First-principles data

MgZnSe2 (space group P-4m2) (+2.25% biaxial strain in the (001) plane) was studied in LDA, where its mean atomic volume equals 24 Å3/atom.

B$_5$AlP$_4$As$_2$ (space group P3m1) was studied in LDA, where its DOS within ~0.4 eV of E$_F$ equals 0.079 states/eV per atom.

Nb5Ga (space group Cmmm) was studied in OFR2, where its DOS within ~0.2 eV of E$_F$ equals 0.864 states/eV per atom.

AgAlS2 (space group P3m1) was studied in MACE-MPA-0+D3(BJ) (machine-learned potential), where its E$_f$ equals -0.8 eV atom⁻¹.

Cd$_3$Hg$_2$S$_4$Te (space group Imm2) was studied in N12, where its E$_f$ equals -0.3 eV atom⁻¹.

Within HLE16, AgZnAsO4 (space group I-4) (+1.5% biaxial strain in the (001) plane) is found to have a calculated minimum direct energy gap of 3.846 eV.

Within PBEsol, NbRu$_2$Pt (space group P4/mmm) is found to have a frequency of the lowest Γ-point optical mode (negative values denote imaginary frequencies) of 133.1 cm-1, a phonon-limited basal-plane resistivity at 300 K of 11.44 μΩ cm, a phonon-limited electrical resistivity ρ$_c$ at 300 K of 13.37 μΩ cm, a dimensionless electron–phonon coupling λ$_{el}$-ph of 0.441 and a mean free path of electrons at 300 K of 8.681 nm.

Within PBEsol, Rb4OBrI (space group I4mm) is found to have a calculated minimum direct energy gap of 0.742 eV.

Within PBEsol, ZrTiSi (space group Ima2) is found to have a room-temperature resistivity of 26 μΩ cm.

Within Tersoff (force field), 8H-SiC (under biaxial strain of -0.5% in the (0001) plane) is found to have a mean atomic volume of 10 Å3/atom. In the lab, unstrained SiC (8-layer polytype, P63mc) shows a volume of 10.34 Å³/atom (diffraction).

zinc blende CdS (under uniaxial strain of +0.8% in the [111] direction) was studied in PET-OMat-S (machine-learned potential), where its strain energy per atom equals 0.369 meV/atom and its uniaxial normal stress (compression negative) equals 0.555 GPa.

Within HSE06, Nb3Rh (space group Pm-3n) (+1.5% biaxial strain in the (001) plane, other dimensions held) is found to have a DOS within ~0.2 eV of E$_F$ of 0.393 states/eV per atom, a strain energy per atom of 12.56 meV/atom and an average in-plane stress (tensile positive) of 7.659 GPa.

Within r2SCAN, Cs3Ag2Cl (space group P4/mmm) (remark: without LO-TO splitting) is found to have a maximum zone-center phonon frequency (no LO-TO splitting) of 110 cm-1.

CdZnSe$_2$ (space group P-4m2) was studied in PBEsol on HSE06 bands + SOC (remark: doubtful), where its spherically averaged electron mobility μ$_n$ (300 K) equals 719.4 cm2/V·s, its electron mobility perpendicular to the c axis at 300 K equals 722.9 cm2/V·s, its electron mobility parallel to c at 300 K equals 712.4 cm2/V·s, its average in-plane electron mobility at 300 K (strain plane) equals 722.9 cm2/V·s, its electron drift mobility at 300 K, perpendicular to the strain plane equals 712.4 cm2/V·s and its 300 K hole mobility μ$_p$, avg. over crystal directions equals 63.40 cm2/V·s.

AlN (space group F-43m) (-3% biaxial strain in the (001) plane) was studied in PBEsol, where its frequency of the lowest Γ-point optical mode (negative values denote imaginary frequencies) equals 666.6 cm-1, its average lattice thermal conductivity at 300 K equals 328.1 W m-1 K-1, its 300 K lattice thermal conductivity (LTC) transverse to the c axis equals 321.0 W m-1 K-1, its c-axis κ$_{lat}$ at 300 K equals 342.4 W m-1 K-1 and its average lattice thermal conductivity of the isotopically pure crystal at 300 K equals 328.7 W m-1 K-1. When unstrained AlN (P63mc) is measured, the thermal conductivity is 285 W/(m K) (300 K) and the thermal conductivity is 180 W/(m K) (substrate ceramic). When unstrained AlN (wurtzite, P63mc) is measured, the thermal conductivity is 2.85 W/(cm K) (300 K, highest measured value).

Au$_2$CuAl (space group Cmmm) was studied in r²SCAN-L, where its DOS within ~0.2 eV of E$_F$ equals 0.267 states/eV per atom and its mean carrier speed at the Fermi energy equals 11.24 10⁵ m/s.